LaAt₃ (Cmcm), nanosheet, 2 ML | r²SCAN+D3(BJ) | ionization energy: 5.65 eV
MoReS₄ (Cm) | r²SCAN+D3(BJ) | mean spacing of the layers: 6.098 Å
NbV₄Mn₅(101) surface (P4/mmm), 11.3 Å thick | vdW-DF3-opt2 (remark: doubtful: it includes the strain energy of another functional's geometry) | surface energy: 3.57 J/m2
AgVF₆(100) surface (C2/m), 7.8 Å thick | MS1 | ionization energy: 7.60 eV
Cd₃ZnS₃Se(010) surface (Cm), 6.1 Å thick | optB88-vdW | ionization energy: 6.21 eV
NaO (Immm), (010) surface, 19.4 Å film | r²SCAN+rVV10 | ionization energy: 4.05 eV
perovskite LaZrNO₂, neutral O interstitial, calculated in a cell of 40 atoms | DD-PBE0 | computed widest gap near the Fermi level: 2.978 eV | computed gap between filled and empty levels: 2.978 eV; vs expt.: undoped LaZrNO2 (Pnma): band gap = 2.8 eV
R-Nb₂O₅(010) surface, 9.6 Å thick | HSE06 | computed band gap: 3.67 eV; vs expt.: bulk Nb2O5 (phase not stated): band gap = 3.4 eV (approximate)
Fr₂NiCl₆(110) surface (Fm3̄m), 3.6 Å thick | r²SCAN+rVV10 | ionization energy: 6.78 eV
Ag₄Al₃ (R3), neutral H at an interstitial site, Ag-rich limit, 28-atom supercell | MS1 (remark: doubtful: it includes the strain energy of another functional's geometry) | defect formation energy: 0.78 eV
Cd₃ZnS₃Te (R3m), Cl substituting for Te, on 1 of 4 sublattice sites | HSE06 (remark: doubtful: it includes the strain energy of another functional's geometry) | substitution energy: 0.34 eV
SrMgSi (Pnma), Sc substituting for Sr, on 1 of 16 sublattice sites | r²SCAN+rVV10 | computed gap between filled and empty levels: 0.000 eV
Ga₄Al₃P₇ (Imm2), In substituting for Ga (site 2 of 2), on 1 of 8 sublattice sites | r²SCAN | substitution energy: 0.43 eV
TiOsRuSi (F4̄3m) | r²SCAN | volume: 13.4 Å³/atom
ScMnSi, (100)-oriented film, approximately 8 Å thick, indexed in the ordered unit cell, with Cr on the outermost Mn sites | HSE06 | density of states within about 0.2 eV of the Fermi level: 0.462 states/eV per atom | spin polarisation near the Fermi level: 10.29 % | largest spin moment on one atom: 3.423 μB
YbIr(110) surface (Pm3̄m), 13.9 Å thick | HSE06 | work function: 3.46 eV
Ca₂Zn₃Ga₄Sn (P4̄m2), neutral Ga vacancy defect (site 2 of 3), relative to the pure elements, supercell of 30 atoms | HSE06 (remark: doubtful: it includes the strain energy of another functional's geometry) | defect formation energy: 1.26 eV
Ca3RhGa3Ge2 (P-62m), (10-10) surface, 11.9 Å film | HSE06 | density of states within about 0.2 eV of the Fermi level: 0.449 states/eV per atom
Sb2AsSe2 (C2/m), sheet, 2 layers | r²SCAN+D3(BJ) | computed band gap: 0.64 eV
geikielite (MgTiO3) (R-3), Ir substituting for Ti, 1 in 8 | GGA-PBEsol | net spin moment of the cell: 0.998 μB | largest spin moment on one atom: 0.604 μB
InPS3Se (P1) | GGA-PBEsol | energy of formation: -0.36 eV/atom
MoSn2 (I4/mcm), neutral H interstitial, 24-atom cell | MS-B86bl | density of states within about 0.4 eV of the Fermi level: 0.438 states/eV per atom
V2AlC MAX phase (P63/mmc) | HSE06 | density of states within about 0.4 eV of the Fermi level: 0.421 states/eV per atom
Sc₄CoPd₂Zn(101̄0) surface (R3̄m), 6.6 Å thick | GGA-PBEsol | work function: 3.43 eV